DFT results

[MACE-MPA-0 (machine-learned potential)] trigonal TiSnTe [P3m1]: elastic modulus C11 = 56.18 GPa, elastic modulus C12 = 24.00 GPa, elastic modulus C13 = 29.00 GPa, elastic modulus C33 = 78.31 GPa, elastic modulus C44 = -10.14 GPa
[HSE06@PBE] GeSb2S4, sheet: theoretical energy band gap = 0.56 eV
[optB86b-vdW] alpha-Sn [Fd-3m]: mean density of states in a window of roughly ±0.2 eV centred on EF = 0.079 states/eV per atom, modulus of rigidity (Hill average) = 20.46 GPa, E_VRH = 52.28 GPa, elastic modulus C11 = 58.01 GPa, elastic modulus C12 = 29.79 GPa, elastic modulus C44 = 26.24 GPa [experiment: C11 69 GPa (inelastic neutron scattering), C12 29.3 GPa (inelastic neutron scattering), C44 36 GPa (gray tin (α), single crystal); Sn (I41/amd): Young's modulus 50 GPa; Sn (β (tetragonal), I41/amd): shear modulus 20.6 GPa]
[DFT (PBE)] cubic perovskite KCdF3: density = 3.876 g/cm^3, average distance from each atom to its closest neighbor = 2.420 Å, lattice parameter a = 4.470 Å, Cd-site bond length averaged over the 6 nearest neighbours = 2.235 Å